Computed values

compound & symmetry & system & method & remark & result & lab value \\
\hline
LiCu2Al & Fm-3m & - & r2SCAN, from the optical spectrum & - & Drude plasma energy ħω_p 8.74 eV & - \\
TiReH3 & P4/nmm & element: H & a learned potential, harmonic, on a structure that the potential relaxed and DFT didn't & - & minimum optical mode frequency at Γ from a machine-learning force field (MLFF, imaginary modes negative) 101 cm^-1; ω_max(Γ) (MLIP, no LO-TO splitting) 1404 cm^-1; lowest phonon frequency at cell-doubling wavevectors from a machine-learning potential (negative if imaginary) 38 cm^-1; imaginary soft-mode frequency from an ML potential (most negative value, 0 if none) 0 cm^-1; upper limit of the phonon spectrum predicted by an ML potential 1440 cm^-1; first moment of the normalised phonon DOS from a machine-learned potential 848 cm^-1 & - \\
SrBiI & P2_1/m & - & r2SCAN+rVV10 & - & atomic volume 35 A^3/atom & - \\
Cs3Pb2I3Cl4 & I4/mmm & - & HSE06 & - & computed direct band gap 2.91 eV & - \\
Ca2TiO4 & Pmc2_1 & - & r2SCAN & without LO-TO splitting & ω_max(Γ) 821 cm^-1 & - \\
P2SBr2 & P2/c & - & r2SCAN+D4 & - & formation enthalpy -0.2 eV/atom & - \\
ScSCl & Pmmn & - & r2SCAN+rVV10 & - & conduction-band effective mass 1.59 m₀ & - \\
BiCuO2 & P2_1/m & - & PBEsol & - & net spin moment 0.0 μB per atom & - \\
RbNbO2 & P6_3/mmc & - & r2SCAN+rVV10 & - & net spin moment 0.0 μB per atom & - \\
NaMnCrBr6 & P312 & - & r2SCAN+U+rVV10 & - & largest local moment 4.56 μB; magnetization 0.40 T; energy change from FM to the most stable non-FM ordering 12 meV per magnetic atom & - \\
MgSiF6 & R-3 & - & r2SCAN+rVV10 & - & formation enthalpy -3.7 eV/atom & - \\
EuNbN2 & R-3m & - & r2SCAN & - & largest local moment 6.47 μB; magnetization 0.00 T; Fermi-level spin polarization magnitude 0.0 %; energy change from FM to the most stable non-FM ordering -9 meV per magnetic atom & - \\
ReTc3 & P-6m2 & - & derived from r2SCAN and from Eliashberg theory (on PBEsol's linear response) & - & thermodynamic critical field μ₀H_c(T = 0 K) 67 mT & - \\
Pd3Sb & Cmcm & - & r2SCAN & - & calculated density 11.13 g/cc; DOS(EF) 0.52 per eV per atom & - \\
Li2ZrN2 & P-3m1 & - & r2SCAN & without LO-TO splitting & ω_max(Γ) 639 cm^-1 & - \\
SnNbS2 & P6_3/mmc & - & rev-vdW-DF2 & - & atomic volume 21 A^3/atom & volume 20.78 Å³/atom (diffraction) \\